{"formula": "Mg2ZrGeO6", "sg": "R3", "xc": "DFT-PBE", "conduction-band effective mass [m_e]": 0.53}
{"formula": "monoclinic TaNbW₂As₈", "sg": "#8", "case": "biaxially strained by -1% in the (100) plane", "xc": "DFT-PBEsol", "calculated bandgap energy [eV]": 0.00}
{"formula": "hexagonal PbTe", "sg": "#194", "case": "(0001) plane strained biaxially by -4.5%, remaining dimensions unchanged", "xc": "GFN1-xTB (tight binding)", "remark": "without LO-TO splitting", "top zone-centre optical mode [cm-1]": 182, "experiment": "unstrained PbTe (rocksalt, Fm-3m): highest zone-centre phonon = 25.81 cm⁻¹ (single crystal, 100 K, inelastic neutron scattering)"}
{"formula": "tetragonal Eu₂CdZn", "sg": "#123", "case": "pressurized to 2 GPa", "xc": "DFT (r2SCAN)", "remark": "doubtful", "DOS within ~0.2 eV of E_F [states/eV per atom]": 1.206, "⟨v_F⟩ [10⁵ m/s]": 2.503, "spin polarization near E_F [%]": 59.35}
{"formula": "LiFeS2O8", "sg": "C2/m", "xc": "SevenNet-l3i5 (machine-learned potential)", "remark": "without LO-TO splitting", "top zone-centre optical mode [cm-1]": 1226}
{"formula": "AgCuSe", "sg": "Cmcm", "case": "at 10 GPa", "xc": "hybrid DFT (HSE06)", "calculated bandgap energy [eV]": 0.00}
{"formula": "hexagonal LaNi₃Sn₂", "sg": "#191", "xc": "PET-OMat-S (machine-learned potential)", "mean atomic volume [A^3/atom]": 18.7}
{"formula": "tetragonal SnZrSi₂O₈", "sg": "#119", "xc": "rigid-ion Morse (force field)", "G_H [GPa]": 102.1, "VRH Young's modulus [GPa]": 267.5, "C11 [GPa]": 461.4, "C12 [GPa]": 127.2, "C13 [GPa]": 133.4, "C33 [GPa]": 408.1}
{"formula": "orthorhombic VTi₃Si₄", "sg": "#47", "xc": "DFT-PBEsol", "formation energy [eV/atom]": -0.55}
{"formula": "orthorhombic Ge₂N₂O", "sg": "#44", "case": "-3% [010] uniaxial strain", "xc": "PBEsol+D3(BJ)", "remark": "doubtful", "hole effective mass m_h* harmonically averaged over directions [m_e]": 1.488}
{"formula": "GeS", "case": "sheet, keeping the GeSe lattice", "xc": "DFT-PBEsol", "mean nearest-neighbour (NN) spacing [Å]": 2.364, "distance between the outermost atomic planes [Å]": 2.392, "S-site bond length averaged over the 3 nearest neighbours [Å]": 2.496}
{"formula": "trigonal InB₂N₃", "sg": "#156", "xc": "hybrid DFT (HSE06)", "calculated smallest direct gap [eV]": 0.617}
{"formula": "VNbN2", "sg": "P-3m1", "xc": "DFT (LDA)", "lowest ω_opt(Γ) (< 0 if imaginary) [cm-1]": 249.2}
{"formula": "half-Heusler ErPtBi", "xc": "revPBE", "magnetic moment [Bohr magnetons per atom]": 0.87}
{"formula": "Sr2ZrSnO6", "sg": "P4mm", "xc": "DFT-PBEsol", "formation energy [eV/atom]": -2.85}
{"formula": "monoclinic MnSnN₂", "sg": "#12", "case": "biaxially strained by +1.6% in the (010) plane", "xc": "MACE-MPA-0 (machine-learned potential)", "mean atomic volume [A^3/atom]": 12.2}
{"formula": "monoclinic Cr₃Ru₃P₂", "sg": "#6", "case": "keeping the Mo₃Ru₃P₂ lattice", "xc": "DFT-PBE", "remark": "doubtful", "DOS within ~0.2 eV of E_F [states/eV per atom]": 0.975, "spin polarization near E_F [%]": 0.92, "maximum local spin moment [μ_B]": 2.209}
{"formula": "rhombohedral V₂Te₃", "sg": "#148", "case": "keeping the Cr₂Te₃ lattice", "xc": "DFT-PBE", "mean nearest-neighbour (NN) spacing [Å]": 2.761, "V-site bond length averaged over the 6 nearest neighbours [Å]": 2.769}
{"formula": "hexagonal SmO", "sg": "#194", "case": "pressurized to 12 GPa", "xc": "DFT-PBE", "density [g/cm3]": 8.143, "mean nearest-neighbour (NN) spacing [Å]": 2.311, "min. NN distance for Sm [Å]": 2.311}
{"formula": "orthorhombic ScTaO₄", "sg": "#65", "xc": "DFT (r2SCAN)", "calculated smallest direct gap [eV]": 3.072}
{"formula": "tetragonal TiTaCo₆", "sg": "#123", "xc": "DFT (LDA)", "magnetic moment [Bohr magnetons per atom]": 0.00}
{"formula": "Pd3Ni5", "sg": "Pm", "xc": "DFT (LDA)", "DOS within ~0.2 eV of E_F [states/eV per atom]": 2.017, "spin polarization near E_F [%]": -77.50, "maximum local spin moment [μ_B]": 0.721}
{"formula": "Ba2SbNbS6", "sg": "P-3m1", "xc": "hybrid DFT (HSE06)", "remark": "doubtful: the step to a band edge, which was taken from another method's bands, may not hold here", "calculated bandgap energy [eV]": 0.46}
{"formula": "monoclinic BaZrAl₈", "sg": "#12", "case": "+1.2% [010] uniaxial strain", "xc": "DFT-PBEsol", "remark": "doubtful", "strain energy [meV/atom]": 0.799}
{"formula": "rock-salt SrS", "sg": "#225", "case": "pressurized to 3 GPa", "xc": "PBE+D3", "hole effective mass m_h* harmonically averaged over directions [m_e]": 0.495}
{"formula": "hexagonal TaGaP", "sg": "#189", "xc": "MACE-MPA-0 (machine-learned potential)", "formation energy [eV/atom]": -0.31}
{"formula": "tetragonal TaNbC₂", "sg": "#123", "case": "[110] axis strained by +1.5%, remaining dimensions unchanged", "xc": "PET-OMat-S (machine-learned potential)", "strain energy [meV/atom]": 4.576, "axial stress under uniaxial loading (tensile positive) [GPa]": 8.366}
{"formula": "Ni6AuCu2Sn3", "sg": "Immm", "xc": "MACE-MPA-0 (machine-learned potential)", "G_H [GPa]": 32.32, "VRH Young's modulus [GPa]": 90.50, "ν (Hill average)": 0.400, "polycrystalline longitudinal sound velocity [km s⁻¹]": 4.340, "polycrystalline transverse sound velocity [km s⁻¹]": 1.770, "Debye temperature from elastic constants [K]": 248.4}
{"formula": "trigonal ScInGa₂O₆", "sg": "#164", "xc": "SevenNet-0 (machine-learned potential)", "G_H [GPa]": 70.43, "VRH Young's modulus [GPa]": 185.4, "C11 [GPa]": 253.1, "C12 [GPa]": 133.4, "C13 [GPa]": 123.8, "C33 [GPa]": 246.7}
{"formula": "tetragonal HfNbTi₂O₈", "sg": "#89", "xc": "DFT (LDA)", "remark": "doubtful: it includes the strain energy of another functional's geometry", "formation energy [eV/atom]": -3.38}
{"formula": "trigonal SnSiC₂", "sg": "#156", "xc": "DFT-PBEsol", "unit-cell edge length a [Å]": 3.324, "lattice parameter c [Å]": 16.39, "density [g/cm3]": 5.426, "mean nearest-neighbour (NN) spacing [Å]": 1.964}
{"formula": "cubic AlN", "sg": "#216", "case": "pressurized to 3 GPa", "xc": "vdW-DF-C09", "mean atomic volume [A^3/atom]": 10.5, "experiment": "AlN (P63mc) at ambient pressure: volume = 10.43 Å³/atom (diffraction)"}